Calculated properties

PET-OMat-S (machine-learned potential) run on Pb3O4 (Pbam), under uniaxial strain of +1.5% in the [010] direction finished: cell volume per atom = 18.0 Å³ per atom; vs experiment: unstrained Pb3O4 (P42/mbc): volume 18.20 Å³/atom (293 K, diffraction)
DFT-r2SCAN run on BaOsAsO6 (P312) (remark: not the ground state) finished: theoretical density = 6.347 g/cm^3, avg. NN distance r_NN = 1.957 Å, lattice parameter a = 5.098 Å, lattice parameter c = 5.795 Å
DFT-HSE06 run on SrCu2SiS4 (I-42m) finished: theoretical minimum vertical band gap = 2.555 eV, m_h* (harmonic average over directions) = 0.690 m_0; vs experiment: SrCu2SiS4 (P31): smallest direct gap 3.4 eV (powder, diffuse reflectance)
DFT-HSE06 run on PtCoO2 (R-3m) finished: density of states within about 0.2 eV of the Fermi energy = 0.055 states/eV per atom